First-principles data

At the PBEsol level, ScSi2NbO8 [I-4m2, #119] shows an elastic stiffness coefficient c13 of 150.7 GPa, an elastic stiffness coefficient c33 of 474.9 GPa, an elastic stiffness coefficient c44 of 105.4 GPa, a Voigt-Reuss-Hill Poisson ratio ν_VRH of 0.296, a longitudinal acoustic velocity (polycrystalline average) of 9.203 km/s and a v_t (polycrystal) of 4.957 km/s.
At the r2SCAN level, HfZrNb2Si2 [I4mm] (remark: without LO-TO splitting) shows a highest-frequency Γ mode without LO–TO splitting of 360 cm^-1.
At the PBEsol level, CdHgZn2S4 [R3m, #160] (remark: doubtful) shows a static dielectric constant ε_0 of 12.1.
According to AM05, zincblende BeO has a direction-averaged optical dielectric constant of 3.125, an orientationally averaged refractive index in the long-wavelength limit of 1.768 and an optical birefringence (extraordinary minus ordinary) of 0.000. Measurements on BeO (P63mc) find an electronic permittivity of 2.9 (square of refractive index) and a size of the birefringence of 0.014 (single crystal). Measurements on BeO (bromellite (wurtzite type), P63mc) find a refractive index of 1.719 (at 589 nm).
At the HSE06 level, MgGa2GeN4 [I-42m, #121] shows a calculated electronic band gap of 3.43 eV.
At the PBEsol level, Y3TaSe7 [Cmcm] (remark: doubtful) shows a harmonic average of the effective mass of holes over crystal directions of 0.304 mₑ.
According to LDA, Ca2SiSe2S2 [Cc, #9] has a harmonic average of the effective mass of holes over crystal directions of 1.168 mₑ.
According to HSE06+D3(BJ), Mo4Se5STe2 [P1, #1] has a ΔH_f of -0.68 eV per atom.
According to r2SCAN, BeMgCd2TeSe3 [Cm, #8] has a ΔH_f of -0.85 eV per atom.
At the vdW-DF3-opt2 level, Ca2PN3 [Cmc21] (remark: doubtful) shows a m_e* of 0.82 mₑ.
According to PET-OMat-S (machine-learned potential), SrCa2As2 [P-3m1, #164] ((0001) in-plane biaxial strain of -1.2%) has a volume of 30.8 Å^3/atom.
At the r2SCAN level, ordered Ga0.5Al0.5As [Pmm2, #25] shows a modulus of rigidity (Hill average) of 46.12 GPa, a modulus of elasticity (Hill average) of 114.7 GPa, a Voigt-Reuss-Hill Poisson ratio ν_VRH of 0.244, a Vickers hardness H_V from an empirical formula of 6.964 GPa and a longitudinal acoustic velocity (polycrystalline average) of 5.506 km/s.
At the HSE06 level, BaHfS3 [C2/m, #12] shows a calculated electronic band gap of 1.27 eV.
According to PET-MAD-S 1.6+D3(BJ) (machine-learned potential), H5NBr2 [Imm2] (on the lattice of H5NCl2) has a lowest Γ-point phonon frequency excluding acoustic modes (imaginary reported as negative) of 65.36 cm^-1.
At the HSE06 level, CsMgAgS2 [Cmme] shows a volume of 28.3 Å^3/atom.
At the r2SCAN level, Sc2AsTe [P63/mmc, #194] shows a lowest Γ-point phonon frequency excluding acoustic modes (imaginary reported as negative) of 81.26 cm^-1.
At the LDA (VWN) level, Ni8AgAu [P2/m, #10] shows a D(E) averaged from about 0.4 eV below to about 0.4 eV above E_F of 1.470 states/eV per atom, a spin polarization near the Fermi level of -60.56 % and a largest single-site spin moment (m_max) of 0.671 Bohr magnetons.
According to SG4, PdSe2 [Pa-3, #205] (remark: without LO-TO splitting) has a highest-frequency Γ mode without LO–TO splitting of 194 cm^-1. As measured, PdSe2 (orthorhombic puckered pentagonal layered, Pbca) has a highest zone-centre phonon of 271.5 cm⁻¹ (300 K, Raman).
According to LDA, Co3NiMn4 [Im-3m] has a net magnetic moment μ of 1.97 μB/atom.
At the r²SCAN+SOC level, TiIrGeSi [P4mm, #99] shows a volume of 14.4 Å^3/atom.
At the HSE06 level, Ga5AlSb4As2 [P3m1, #156] shows a calculated electronic band gap of 0.00 eV.
At the HSE06 level, Fe3Si [Fm-3m] (-2.4% uniaxial strain along [001]) (remark: without LO-TO splitting) shows a highest-frequency Γ mode without LO–TO splitting of 314 cm^-1.
At the r2SCAN level, Nb2MoO8 [P1] (+2.4% biaxial strain in the (001) plane, other dimensions held) shows a static dielectric constant ε_0 of 21.6.
At the r2SCAN level, Sc4Zn3CuSn4 [Imm2, #44] (remark: without LO-TO splitting) shows a highest-frequency Γ mode without LO–TO splitting of 232 cm^-1.